Calculated properties

With r²SCAN, we obtain for MoSi2-type Au₂Al (No. 139) ((001)-plane biaxial strain: +0.5%) (remark: without LO-TO splitting) a highest zone-center phonon of 186 cm⁻¹.
Calculations on BiSI (No. 11) with rVV10 (remark: without LO-TO splitting) yield a highest zone-center phonon of 237 cm⁻¹. When BiSI (Pnma) is measured, the highest zone-centre phonon is 284 cm⁻¹ (film, Raman).
Calculations on the Zr-Mo-Au compound Zr₂MoAu (No. 123) ([100], [001] shear strain component = +0.75%) with PET-MAD-S 1.6 (machine-learned potential) (remark: without LO-TO splitting) yield a highest zone-center phonon of 221 cm⁻¹.
Calculations on BaAl₂SiSe₆ (No. 1) ((010)-plane biaxial strain: +2.4%) with MACE-MPA-0 (machine-learned potential) (remark: without LO-TO splitting) yield a highest zone-center phonon of 402 cm⁻¹.